Simulation summary

Hf₃SeTe₂ [R32, #155] by r2SCAN meta-GGA → cell parameter a 6.363 Å, length of lattice vector c 11.30 Å, density 10.93 g/cm³, mean nearest-neighbour (NN) spacing 2.818 Å, average distance d_avg from Hf to the 6 nearest atoms 2.839 Å
Cd₄Mg₂S₄SeTe [Cm, #8] by r2SCAN meta-GGA → cell parameter a 22.01 Å, cell parameter along the b axis 4.217 Å, length of lattice vector c 7.290 Å, density 4.332 g/cm³, mean nearest-neighbour (NN) spacing 2.557 Å, conventional-cell β 109.3 deg
Bi₂CoLa [P4/nmm, #129] by DFT (PBEsol) → cell parameter a 4.522 Å, length of lattice vector c 9.814 Å, density 10.19 g/cm³, mean nearest-neighbour (NN) spacing 2.915 Å, average distance d_avg from La to the 13 nearest atoms 3.353 Å
LaAuInGa2 [Imm2] by r2SCAN meta-GGA → cell parameter a 4.389 Å, cell parameter along the b axis 4.501 Å, length of lattice vector c 11.21 Å, density 8.849 g/cm³, mean nearest-neighbour (NN) spacing 2.723 Å, average distance d_avg from In to the 4 nearest atoms 2.717 Å
BiGd₂O₂ [I4/mmm, #139] by DFT (PBEsol) → cell parameter a 3.871 Å, length of lattice vector c 13.49 Å, density 9.127 g/cm³, mean nearest-neighbour (NN) spacing 2.502 Å, average distance d_avg from Bi to the 20 nearest atoms 3.744 Å; vs experiment: a = 3.918 Å (powder)
NbPd₃ [Pmmn, #59] by r2SCAN meta-GGA → cell parameter a 4.573 Å, cell parameter along the b axis 5.502 Å, length of lattice vector c 4.873 Å, density 11.16 g/cm³, mean nearest-neighbour (NN) spacing 2.750 Å, average distance d_avg from Nb to the 12 nearest atoms 2.787 Å
AgIn₂ [P6₃/mmc, #194] by r2SCAN meta-GGA → cell parameter a 3.391 Å, length of lattice vector c 13.58 Å, density 8.288 g/cm³, mean nearest-neighbour (NN) spacing 2.907 Å, average distance d_avg from Ag to the 6 nearest atoms 2.907 Å
gallium mononitride (GaN) by HSE06 hybrid DFT → cell parameter a 3.184 Å, length of lattice vector c 5.179 Å, density 6.114 g/cm³, mean nearest-neighbour (NN) spacing 1.945 Å, average distance d_avg from Ga to the 4 nearest atoms 1.947 Å; vs experiment: a = 3.189, c = 5.184 Å (α), density 6.15 g/cm³ (wurtzite)
Co₃Ir [Imm2, #44] by r2SCAN meta-GGA → cell parameter a 2.609 Å, cell parameter along the b axis 8.205 Å, length of lattice vector c 4.398 Å, density 13.02 g/cm³, mean nearest-neighbour (NN) spacing 2.501 Å, average distance d_avg from Co to the 12 nearest atoms 2.553 Å
K₆OSe₂ [P3̄m1, #164] by r2SCAN meta-GGA → cell parameter a 7.343 Å, length of lattice vector c 5.520 Å, density 2.632 g/cm³, mean nearest-neighbour (NN) spacing 2.749 Å, average distance d_avg from Se to the 12 nearest atoms 3.544 Å
BaZnBiH [P3m1] by HSE06 hybrid DFT → cell parameter a 4.653 Å, length of lattice vector c 5.276 Å, density 6.927 g/cm³, mean nearest-neighbour (NN) spacing 2.234 Å, average distance d_avg from Ba to the 3 nearest atoms 2.720 Å
cubic perovskite lanthanum aluminum oxide by DFT (PBEsol) → cell parameter a 3.771 Å, density 6.622 g/cm³, mean nearest-neighbour (NN) spacing 2.042 Å, average distance d_avg from Al to the 6 nearest atoms 1.886 Å; vs experiment: a = 3.791 Å (cubic perovskite); LaAlO3 (pseudocubic perovskite, R-3c): density 6.51 g/cm³ (single crystal, 298 K)